Computed values

| Crystal | Space group | Method | Result | experiment |
|---|---|---|---|---|
| Ag | R-3m, no. 166 | optB88-vdW | average volume per atom 18.0 A^3/atom | Ag (Fm-3m): volume = 17.05 Å³/atom (293 K, diffraction) |
| rock salt HfN | - | MACE-MPA-0 (machine-learned potential) | incompressibility 283 GPa | bulk modulus = 306 GPa (rock salt, from single-crystal elastic constants) |